Calculated properties

Formula; Symmetry; Case; Theory; Remark; Result; experiment
CuO; P42/mmc; -; r2SCAN+rVV10; -; V/N 11 Å³/atom; CuO (C2/c): volume 10.13 Å³/atom (diffraction)
perovskite InCrO3(001) surface; -; 5.2-Å-thick slab; HSE06; not the ground state; largest on-site spin moment 2.540 μ_B; -
In4SnTe5(100) surface; I4/mmm, tetragonal; 4.4-Å-thick slab; r2SCAN; -; "avg. NN distance r_NN 2.895 Å; z_max − z_min of the slab's atomic positions 3.467 Å; minimum atomic pair distance r_min 2.771 Å"; -
HfSi3Ge3C7; Cm, monoclinic; -; PET-OMAD-S (machine-learned potential); -; "transverse acoustic velocity v_T in polycrystalline form 4.346 km s⁻¹; elastic Debye temperature θ_D 632.3 K"; -
Y3Cu2Ga7; R-3m; neutral Ga vacancy (6-fold site), 48-atom cell, from the pure elements; PBEsol; -; energy of formation 1.5 eV; -
Mg3Y3PtPd2; P-62m; (10-10) surface, 6.3 Å film; WC; -; WF 2.6 eV; -
Pt2Ag3; P4_2/m, tetragonal; -; EAM (force field); -; "C44 67.03 GPa; polycrystalline Poisson's ratio ν (Hill average) 0.358; v_L (polycrystal) 3.550 km s⁻¹; transverse acoustic velocity v_T in polycrystalline form 1.671 km s⁻¹; elastic Debye temperature θ_D 223.3 K"; -
ZrTiB4; P6/mmm, hexagonal; -; r2SCAN; -; V/N 9 Å³/atom; -
CaPd12Sn3; P4/mmm, tetragonal; Ga atom occupying a Sn lattice site (Ga_Sn) (site 2 of 2), substitution level 1/6; PBEsol; -; mean density of states in a window of roughly ±0.4 eV centred on E_F 0.610 states/eV per atom; -
Zr2WGe2; P4/mbm, tetragonal; Hf atom occupying a Zr lattice site (Hf_Zr), substitution level 1/12; HSE06; -; mean density of states in a window of roughly ±0.4 eV centred on E_F 0.261 states/eV per atom; -
zinc blende ZnTe; -; Pt atom occupying a Zn lattice site (Pt_Zn), substitution level 1/16; MACE-MPA-0 (machine-learned potential); -; ΔE_sub 1.1 eV; -
MnAu5Cu6; Immm; (001) surface, 5.9 Å film; r2SCAN; -; "avg. NN distance r_NN 2.641 Å; z_max − z_min of the slab's atomic positions 4.086 Å; minimum atomic pair distance r_min 2.611 Å"; -
Mg5Se4Te; I-4m2, tetragonal; -; MS0; -; theoretical E_g 2.8 eV; -
MgCdZn3Te5; Imm2, orthorhombic; -; HSE06; -; V/N 31 Å³/atom; -
tavorite-type LiPVO4F; -; Mo atom occupying a vanadium lattice site (Mo_V) (site 1 of 2), dopant: Mo, 25%; TASK; doubtful: differences from other cells or methods may come from unequal k-meshes, smearings or other settings; largest on-site spin moment 2.654 μ_B; -
Co2NiCu3; P3m1; -; r2SCAN+rVV10; -; "mean density of states in a window of roughly ±0.4 eV centred on E_F 0.685 states/eV per atom; spin polarization ratio near the Fermi energy -54.56 %; largest on-site spin moment 1.961 μ_B"; -
Na2HgSe2; I4/mmm, tetragonal; neutral Hg-on-Se antisite (Hg_Se), supercell size: 25 atoms; GW (G0W0@r2SCAN); -; "theoretical width of the largest electronic gap close to E_F 1.970 eV; theoretical energy separation between the highest filled and lowest empty states 1.970 eV"; -
Rb2ReCl6(111) surface; Fm-3m, cubic; 23.0-Å-thick slab; LDA (VWN); not the ground state; largest on-site spin moment 1.866 μ_B; -
CaMg2AsSb(11-20) surface; P3m1, trigonal; 6.7-Å-thick slab; r2SCAN; -; surface energy per unit area 0.8 J/m^2; -
YRhGa(010) surface; Pnma, orthorhombic; 6.4-Å-thick slab; LDA; -; mean density of states in a window of roughly ±0.2 eV centred on E_F 0.556 states/eV per atom; -
Sc5BiSe4; Immm, orthorhombic; neutral Se monovacancy (V_Se) (site 2 of 2), supercell size: 30 atoms; PBEsol; -; mean density of states in a window of roughly ±0.4 eV centred on E_F 0.578 states/eV per atom; -
BaTeI; Immm, orthorhombic; -; SevenNet-0 (machine-learned potential); -; V/N 45 Å³/atom; -
YGa3Al2(10-10) surface; P-3m1, trigonal; 15.7-Å-thick slab; PBEsol; -; surface energy per unit area 1.1 J/m^2; -
CuRu4Ni3; P2/m, monoclinic; -; HSE06; -; V/N 12 Å³/atom; -
TiNb4; C2/m; (110) surface, 13.0 Å film; PBEsol; -; surface energy per unit area 2.5 J/m^2; -
SnGe3Si3; R3m; -; MACE-MPA-0 (machine-learned potential); -; ΔE_f 0.1 eV per atom; -
Y3CuGa2Al3; P31m, trigonal; neutral Al monovacancy (V_Al), 27-atom cell, chemical potentials of the pure elements; r2SCAN+SOC; doubtful: it includes the strain energy of another functional's geometry; energy of formation 1.8 eV; -
Hf2Ge; I4/mcm; -; MS2; -; mean density of states in a window of roughly ±0.4 eV centred on E_F 0.435 states/eV per atom; -
LaAuN; P4/nmm, tetragonal; neutral Au monovacancy (V_Au), 24-atom cell, chemical potentials of the pure elements; PET-OMAD-S (machine-learned potential); -; energy of formation 0.5 eV; -
Ni2SnAs(001) surface; Pmmn, orthorhombic; 6.5-Å-thick slab; HSE06; doubtful: it includes the strain energy of another functional's geometry; surface energy per unit area 1.0 J/m^2; -
HfPdSi; Pnma, orthorhombic; As atom occupying a Si lattice site (As_Si), substitution level 1/8; LDA+SOC; -; ΔE_sub 0.3 eV; -
W2GeSi3; P21/m; Sb substituting for Ge, 1 in 4; r2SCAN; -; mean density of states in a window of roughly ±0.4 eV centred on E_F 0.167 states/eV per atom; -